DFT results

crystal	space group	theory	result	lab value
LiTi2O4 spinel	-	BEEF-vdW	a-axis lattice constant 8.463 Å	a = 8.391 Å (diffraction)
Pb2MnO4	P-421c	vdW-DF3-opt2	E_f -1.54 eV per atom	-
Ni2TiSn	Fm-3m	r2SCAN	a-axis lattice constant 6.076 Å	a = 6.089 Å (diffraction)
GdPdBi	F-43m	HSE06+D3	bulk modulus K 98 GPa	-